infinite-layer SrCuO2 [P4/mmm], Si substituting for Cu, 1 in 8 by DFT-r2SCAN -> electronic density of states near the Fermi level (within about 0.4 eV) 0.242 states/eV per atom
Cd₂HgTe₃ [P3m1], neutral V_Cd center (site 4 of 4), supercell of 36 atoms by DFT-r2SCAN -> average nearest-neighbor outward relaxation at the defect site -0.210 Å, maximum host-atom displacement 0.243 Å
CuAu-type CuInS₂, Te_In center, 1 in every 8 substituted by DFT-r2SCAN -> ΔE_sub 3.4 eV
(112̄0)-oriented CsBrF₆ surface [R3̄m], 11.5-Å-thick slab by DFT-r2SCAN -> ionization potential (IP) 8.2 eV
(010)-oriented Cd₂HgZn₂S₅ surface [Cm], 7.9-Å-thick slab by DFT-r2SCAN -> surface energy γ 0.4 J/m2
(001)-oriented V₁₁Pt surface [Immm], 18.7-Å-thick slab by DFT-HSE06 -> WF 4.9 eV
(001)-oriented In₂AlSb₃ surface [Pmmn], 10.5-Å-thick slab by DFT-PBEsol -> surface energy γ 0.4 J/m2
MgZr₂ [C2/m] by DFT-r2SCAN -> electronic density of states near the Fermi level (within about 0.4 eV) 0.747 states/eV per atom
Y₃TiGa₁₂ [P4/mmm], neutral Gaᵢ center, vs. pure elements, 32 atoms/cell by SCAN+rVV10 (remark: doubtful: it includes the strain energy of another functional's geometry) -> formation enthalpy 0.3 eV
Ta₂Si [Pnma], Ru_Ta center (10-fold site), 1 in every 16 substituted by DFT-r2SCAN -> ΔE_sub 0.6 eV
(110)-oriented MgNbCo₂ surface [Fm3̄m], 10.6-Å-thick slab by r2SCAN+rVV10 -> surface energy γ 2.4 J/m2
MgZn5Se2Te4 [P3m1], neutral Se vacancy (site 2 of 2), 36-atom cell, from the pure elements by DFT-r2SCAN -> formation enthalpy 3.6 eV
WMo₃S₃Te₅ [Pm], neutral V_S center (site 2 of 3), vs. pure elements, 24 atoms/cell by r2SCAN+rVV10 -> formation enthalpy 3.6 eV
SrPt5 [P6/mmm], Ni substituting for Pt (6-fold site), 1 in 30 by r2SCAN+rVV10 -> electronic density of states near the Fermi level (within about 0.4 eV) 0.666 states/eV per atom
BaSn3, (0001) film, about 8 Å thick, with Ga for the outermost Sn by DFT (LDA) (remark: doubtful) -> WF 2.4 eV
Au4InSn2 [Pbam], Ag substituting for Au (next to 2 Au, 2 In and 3 Sn), 1 in 16 by DFT-HSE06 (remark: doubtful) -> electronic density of states near the Fermi level (within about 0.4 eV) 0.273 states/eV per atom
RuCoAl₂ [P4mm] by DFT (LDA) -> electronic density of states near the Fermi level (within about 0.4 eV) 0.612 states/eV per atom
Ag₂GaAlO₄ [I4̄] by DFT-PBEsol (remark: doubtful: the cell is unstable against strain in DFT) -> second-order elastic constant C11 138.3 GPa, second-order elastic constant C12 139.2 GPa, second-order elastic constant C13 108.5 GPa, second-order elastic constant C33 128.5 GPa, second-order elastic constant C44 -8.39 GPa
LiGaSe2 [P-4m2] by rSCAN -> calculated band gap 1.7 eV [experiment: LiGaSe2 (Pna21): band gap 3.3 eV (powder, diffuse reflectance)]
VSe2 [P-6m2] by optB88-vdW -> electronic density of states near the Fermi level (within about 0.4 eV) 0.456 states/eV per atom, spin polarisation near the Fermi level -33.68 %, largest on-site spin moment 0.965 Bohr magnetons
Mg₃Sc₃Pd₂Au [P6̄2m] by DFT-PBEsol -> heat of formation -0.6 eV per atom
alpha-FeMoO₄ [C2/m], neutral Feᵢ center, supercell of 24 atoms by DFT-r2SCAN (remark: doubtful) -> electronic density of states near the Fermi level (within about 0.4 eV) 0.297 states/eV per atom, spin polarisation near the Fermi level -99.82 %, cell spin magnetic moment 18 Bohr magnetons, largest on-site spin moment 3.635 Bohr magnetons
TaPd [P4/nmm], (110) surface, 11.6 Å film by DFT-r2SCAN -> mean nearest-neighbor separation 2.641 Å, film thickness measured between the outermost atomic centers 9.299 Å, shortest interatomic contact 2.615 Å
(101)-oriented Mg₅Zn₄Al₄ surface [I4/m], 11.3-Å-thick slab by SOGGA -> WF 3.9 eV
(101̄0)-oriented Ca₃ZnAl₃Sn₂ surface [P6̄2m], 18.8-Å-thick slab by DFT (LDA) -> electronic density of states near the Fermi level (within about 0.2 eV) 0.428 states/eV per atom
TiMo2Si2C5 [R3m], In substituting for Ti, 1 in 4 by DFT-r2SCAN -> ΔE_sub 3.2 eV
(110)-oriented pyrite-type ZnO₂ surface, 8.6-Å-thick slab by DFT-HSE06 -> calculated band gap 3.1 eV [experiment: ZnO2 (Pa-3): band gap 4.6 eV (nanostructure, optical absorption)]
(112̄0)-oriented SrRhZnIn surface [R3m], 4.4-Å-thick slab by DFT-r2SCAN -> surface energy γ 0.8 J/m2
(010)-oriented HfCoAs surface [Pnma], 9.4-Å-thick slab by DFT-PBEsol -> electronic density of states near the Fermi level (within about 0.2 eV) 0.702 states/eV per atom
(101)-oriented HfTaGe surface [P4/nmm], 10.2-Å-thick slab by HISS+SOC -> calculated band gap 0.0 eV
HgZn₄STe₄ [Imm2] by r2SCAN+D3(BJ) (remark: doubtful: it includes the strain energy of another functional's geometry) -> heat of formation -0.5 eV per atom
Pt2GeSn [Pmmn], (100) surface, 6.0 Å film by DFT (LDA) -> electronic density of states near the Fermi level (within about 0.2 eV) 0.384 states/eV per atom